Crystal & Symmetry & Functional & Remark & Result & lab value \\
\hline
t-tellurium & - & DFT-r2SCAN & doubtful: it relaxed to a cell whose proportions differ from the given one's by over 8% & stiffness matrix element C33 59.46 GPa; stiffness matrix element C44 23.13 GPa; isotropic Poisson ratio (VRH) 0.221; longitudinal sound speed in the polycrystalline material 2.283 km/s; polycrystalline shear wave velocity 1.366 km/s; Debye temperature ΘD from the average sound velocity 135.8 K & C33 = 71.7 GPa (single crystal), C44 = 30.9 GPa (at room temperature, on a single crystal), Poisson's ratio = 0.33 (hexagonal), longitudinal speed of sound = 2610 m/s (hexagonal, 293 K), transverse speed of sound = 1.41 km/s (polycrystal, 98% dense, ultrasonic pulse-echo), Debye temperature = 153 K (low-temperature value) \\
selenium disulfide & C2 & GW (G₀W₀@PBE) & - & calculated minimum direct band gap 2.396 eV & - \\